Computed values

In the lab, unstrained SrBi2O6 (P-31m) shows an optical gap of 2.0 eV (diffuse reflectance).
Q: What does DD-r2SCANH give for SrBi2O6 (space group P-31m) (+1% uniaxial strain along [11-20])?
A: The calculated VBM–CBM gap is 3.42 eV.

Task: estimate the r2SCAN-L result for L12 Pd3V (ε_biax = +1% in the (001) plane).
Answer: density of electronic states g(E) within roughly 0.2 eV on either side of the Fermi level 0.976 states/eV per atom, spin polarization near EF 71.67 %, highest spin magnetic moment among all atomic sites 1.559 μB, total energy per atom referenced to zero strain 0.918 meV atom⁻¹ and mean in-plane stress σ∥ (positive = tensile) 2.086 GPa

Q: What does EAM (force field) give for Ti2Co3Cu2 (space group R3m)?
A: The lowest optical phonon frequency at Γ (imaginary shown as negative) is 50.55 cm^-1.

Task: estimate the hybrid DFT (HSE06) result for Co7Fe (space group P-6m2, hexagonal) (remark: doubtful: the cell isn't fully relaxed).
Answer: magnetic moment 2.18 μB/atom

Q: What does OFR2 give for BCSc6 (space group P2/m, monoclinic) (remark: doubtful: it includes the strain energy of another functional's geometry)?
A: The formation energy is -0.19 eV/atom.

Q: What does DFT (r2SCAN) give for MgTaPdAu (space group P4mm)?
A: The average volume per atom is 16.6 A^3/atom.

Q: What does DFT (PBEsol) give for Pt4RhSc5 (space group P4/mmm, tetragonal)?
A: The formation energy is -1.16 eV/atom.

Q: What does hybrid DFT (HSE06) give for AgAs2CuGa4Te4 (space group C222, orthorhombic) (external pressure of 2 GPa)?
A: The average volume per atom is 26.1 A^3/atom.

Task: estimate the PET-OMat-S (machine-learned potential) result for CoGdPbSi2 (space group Ama2, orthorhombic).
Answer: average volume per atom 19.2 A^3/atom

Q: What does vdW-DF3-opt1 give for Cl6MgTi (space group R-3, rhombohedral)?
A: The average volume per atom is 21.6 A^3/atom.

Q: What does DFT (PBEsol) give for C8CoFeMg6 (space group P-1, triclinic)?
A: The magnetic moment is 0.06 μB/atom.

Q: What does DFT (PBEsol) give for Pb3SSeSnTe2 (space group Pmm2, orthorhombic) (remark: doubtful: the gap is so narrow that the bands may be crossed or inverted)?
A: The calculated VBM–CBM gap is 0.02 eV.

Task: estimate the hybrid DFT (HSE06) result for Mg2S4SeZn3 (space group I-4m2, tetragonal).
Answer: calculated Eg (direct) 3.562 eV

Task: estimate the rev-vdW-DF2 result for Co4IrTi (space group F-43m, cubic).
Answer: density of electronic states g(E) within roughly 0.2 eV on either side of the Fermi level 1.293 states/eV per atom, spin polarization near EF -60.26 % and highest spin magnetic moment among all atomic sites 1.445 μB

Task: estimate the AM05 result for ScMnPb (space group Pnma).
Answer: density of electronic states g(E) within roughly 0.4 eV on either side of the Fermi level 0.945 states/eV per atom and highest spin magnetic moment among all atomic sites 3.171 μB

Task: estimate the EAM (force field) result for Ag2Au5Mg (space group I4/mmm, tetragonal) (ε_biax = -1.5% in the (100) plane).
Answer: average volume per atom 17.1 A^3/atom

Task: estimate the MACE-MPA-0 (machine-learned potential) result for CoN3Sr3 (space group Cmcm, orthorhombic).
Answer: average volume per atom 17.8 A^3/atom

Task: estimate the DFT (r2SCAN) result for HgInGa4Se8 (space group P-42m) (+1% biaxial strain in the (001) plane, other dimensions held).
Answer: average nearest-neighbor distance 2.498 Å, smallest first-neighbour distance of selenium 2.455 Å and longest Se bond length in the first coordination shell 2.689 Å

Q: What does PET-OMat-S (machine-learned potential) give for MnNi5 (space group Cmmm, orthorhombic)?
A: The bulk modulus B is 175 GPa.

Q: What does DFT (PBEsol) give for Co5NiPd4 (space group P3m1, trigonal) (-2% [1-100] uniaxial strain)?
A: The highest spin magnetic moment among all atomic sites is 1.905 μB and the uniaxial tensile stress (negative in compression) is -5.488 GPa.

Task: estimate the DFT (r2SCAN) result for CaVS3 (space group Pnma).
Answer: magnetic moment 0.20 μB/atom

Q: What does DFT (PBEsol) give for GeIr2Zn (space group Fm-3m, cubic)?
A: The a-axis length is 6.032 Å, the mass per unit volume is 15.81 g/cc and the average nearest-neighbor distance is 2.612 Å.

Task: estimate the DFT (PBEsol) result for Cr5Ta3 (space group Cmmm, orthorhombic).
Answer: mass per unit volume 12.26 g/cc, average nearest-neighbor distance 2.582 Å, a-axis length 6.026 Å, unit cell dimension b 8.528 Å, c lattice constant 4.233 Å and mean distance d_avg of the 8 nearest atoms from the Ta site 2.608 Å

Task: estimate the DFT (PBEsol) result for KLaO6Ti2 (space group Amm2, orthorhombic) (remark: doubtful).
Answer: harmonic mean of the directional hole effective masses 1.367 m_0

Experiment gives Co3V (P6/mmm) a volume of 11.21 Å³/atom (diffraction).
Task: estimate the MACE-MPA-0 (machine-learned potential) result for Co3V (space group I4/mmm, tetragonal).
Answer: average volume per atom 11.1 A^3/atom

Task: estimate the hybrid DFT (HSE06) result for Ge3Se5Sn3Te (space group P4mm, tetragonal) (ε_biax = -1.6% in the (001) plane).
Answer: a-axis length 4.103 Å, c lattice constant 18.00 Å, mass per unit volume 6.008 g/cc, average nearest-neighbor distance 2.735 Å, smallest first-neighbour distance of tellurium 2.832 Å and longest Te bond length in the first coordination shell 3.286 Å

Task: estimate the DFT (PBEsol) result for Au3CuNi8 (space group P-6m2, hexagonal) (external pressure of 1.5 GPa).
Answer: calculated VBM–CBM gap 0.00 eV

Task: estimate the PBEsol+D3 result for Ba5Bi2OTe (space group P4/mmm, tetragonal).
Answer: calculated VBM–CBM gap 0.28 eV

Task: estimate the rVV10 result for C5H5FBrN (space group P21/m) (remark: doubtful).
Answer: electron effective mass 2.57 m_0

Task: estimate the DFT (PBEsol) result for Se5SrY4 (space group R-3m, rhombohedral).
Answer: formation energy -1.89 eV/atom

Task: estimate the r2SCAN+D3(BJ) result for AgH4C2N3Se2 (space group P2_1/c, monoclinic).
Answer: calculated VBM–CBM gap 2.56 eV

Task: estimate the DD-PBE0 result for Al5AsGaN5 (space group P1, triclinic) (ε_biax = -2.4% in the (001) plane).
Answer: calculated Eg (direct) 2.430 eV